Calculated properties

Hole self-trapping in GaLiO₆Si₂ clinopyroxene in C2/c, no. 15 was studied in r²SCAN (remark: The perfect crystal gains by a distortion that a defect or a carrier set off in another calculation, so it is probably unstable at 0 K, and these numbers are for the undistorted form), where its self-trapping energy equals 1.00 eV, its level energy relative to the VBM (E − E_VBM) equals 2.58 eV, its strain energy of the distorted lattice equals 1.58 eV and its activation energy for hopping equals 0.47 eV.

The Mg vacancy in olivine-type Al₂MgS₄ was studied in r2SCAN with HSE06 band edges (remark: further charges may be stable), where its unpaired electron count at charge +4 equals 0.00, its unpaired electron count at charge +2 equals 0.00, its unpaired electron count at charge 0 equals 0.00, its unpaired electron count at charge -1 equals 1 and its unpaired electron count at charge -2 equals 0.00.

Within r2SCAN+rVV10, the monoclinic Ag₂Se₄Sn₃(110) surface in C2/m, no. 12 (outermost layer Sn, subsurface AgSe) is found to have a shift of the outer Sn atoms toward the vacuum, relative to the slab midplane of -0.50 Å.

Within r²SCAN, a random substitutional alloy of Ti₂Al₀.₅Ga₀.₅C in P6₃/mmc, no. 194 is found to have a mixing enthalpy ΔH_mix of 3.3 meV per atom, a ΔH_mix/[x(1 − x)] of 0.052 eV per shared site, a crystal density of 4.72 g/cc and an excess volume relative to Vegard's law of 0.0 %.

O vacancy in Si5O(PO4)6 in R-3 (site 18f at 0.06 0.21 0.96) was studied in r2SCAN with HSE06 band edges (remark: further charges may be stable), where its unpaired electron count at charge +2 equals 0.00, its unpaired electron count at charge 0 equals 0.00, its unpaired electron count at charge -1 equals 1 and its unpaired electron count at charge -2 equals 0.00.

Within HSE06, a pair made of Ga at the Si position and N at the C position in 4H-CSi is found to have a pair binding energy (Ga(Si) (q = -1) + N(C) (q = +1) -> (Ga(Si)-N(C)) (q = 0), positive means attraction) of 0.96 eV.

A random substitutional alloy of Cr₀.₅Ti₀.₅N in Fm3̄m, no. 225 was studied in r²SCAN, where its average volume per atom equals 9.2 A^3/atom.

Within HSE06, C on P's site next to a vacancy of In in zinc-blende InP in F-43m (remark: C_P–v_In(+3) can rearrange into a lower defect; C_P–v_In(+1) can rearrange into a lower defect; C_P–v_In can rearrange into a lower defect) is found to have an E(3+/+) - E_VBM of 0.15 eV and an E_CBM - E(3+/+) of 1.20 eV.

Within r²SCAN, a random substitutional alloy of La₂MgRh₀.₇₅Ti₀.₂₅O₆ in P2₁/c, no. 14 is found to have a formation energy from the elements of -2.99 eV/atom.

Within r²SCAN, the zinc-blende Ge₀.₅Si₀.₅(110) surface (outermost layer GeSi, subsurface GeSi) is found to have a mean tensile surface stress (τ11 + τ22)/2 of 0.5 N/m.

A vacancy of O next to interstitial H in wurtzite BeO in P63mc was studied in PBE0, where its E(-/3-) - E_VBM equals 8.78 eV.

B on Si's site next to B on Si's site in beta-Si3N4 in P63/m was studied in HSE06 (remark: the host may rearrange around B_Si–B_Si(0)), where its pair binding energy (neutral pair from neutral constituents, positive means attraction) equals 1.16 eV.

Within r2SCAN with HSE06 band edges, Nb at the W position in double perovskite Ca₂MgO₆W is found to have an unpaired electron count at charge +1 of 0.00, an unpaired electron count at charge 0 of 1 and an unpaired electron count at charge -1 of 0.00.

Co at the Te position in hexagonal BBi₃O₉Te in P6₃, no. 173 was studied in DD-RSH-CAM (remark: further charges may be stable), where its E(3+/+) - E_VBM equals 0.56 eV, its E_CBM - E(3+/+) equals 4.28 eV, its E(+/2-) - E_VBM equals 1.61 eV, its E_CBM - E(+/2-) equals 3.23 eV, its E(2-/3-) - E_VBM equals 1.70 eV and its E_CBM - E(2-/3-) equals 3.15 eV.

The neutral Mg vacancy in forsterite (Mg₂O₄Si) in Pnma, no. 62 (under Mg-rich growth conditions, 4a site at x = 0, y = 0, z = 0) was studied in r²SCAN, where its E_f (unrelaxed) equals 10.15 eV and its net magnetic moment change Δμ equals 2 μB.

In the lab, ZrSe0.5S1.5 (alloy, P-3m1) shows an ionisation energy of 6.74 eV ((001) face, photoemission threshold). the orthorhombic ordered ZrSe₀.₅S₁.₅(001) surface in Pmn2₁, no. 31 (outermost layer 2 S, subsurface 2 Zr, from the bulk band edges) was studied in r2SCAN+rVV10, where its valence band maximum below the vacuum level equals 6.27 eV.

Within r²SCAN, the (10-10) surface of BaIr2O6 in P-31m (ending in half a plane of BaO2 over Ir) is found to have a shift of the outer Ba atoms toward the vacuum, relative to the slab midplane of -0.24 Å and a shift of the outer O atoms toward the vacuum, relative to the slab midplane of -0.01 Å.

Within r2SCAN with HSE06 band edges, interstitial Cu in Na2Cu4S3 in C2/m (in the growth that favours it most) (remark: further charges may be stable) is found to have an E_f(q = +1, EF = E_VBM) of 0.62 eV and an E_f(q = -1, EF = E_VBM) of 1.99 eV.

A random substitutional alloy of MoS₀.₄₈₆Se₁.₅₁₄ in R3m, no. 160 was studied in r2SCAN+rVV10, where its formation energy from the elements equals -0.81 eV/atom.

Within HSE06, a native Ga interstitial in triclinic ordered Ga₀.₅Al₁.₅O₃ in P1̄, no. 2 is found to have an E(3+/+) - E_VBM of 3.67 eV and an E_CBM - E(3+/+) of 2.13 eV.

Within r²SCAN, orthorhombic FeSiU in Pnma, no. 62 is found to have a magnetic moment of 0.18 μB/atom.

the orthorhombic P₄Sr₃(010) surface in Fdd2, no. 43 (outermost layer SrP, subsurface SrP₂, from the bulk band edges) was studied in HSE06, where its CBM depth below vacuum equals 2.20 eV.

A pair made of Hf at the In position and a native O interstitial in bixbyite In₂O₃ in Ia3̄, no. 206 was studied in HSE06, where its E(2+/+) - E_VBM equals 0.30 eV, its E_CBM - E(2+/+) equals 2.31 eV, its E(+/-) - E_VBM equals 2.07 eV and its E_CBM - E(+/-) equals 0.53 eV.

Within r2SCAN with HSE06 band edges, interstitial H in Y2WO6 in P212121 (in the growth that favours it most) is found to have a defect formation energy at mid-gap of -0.01 eV.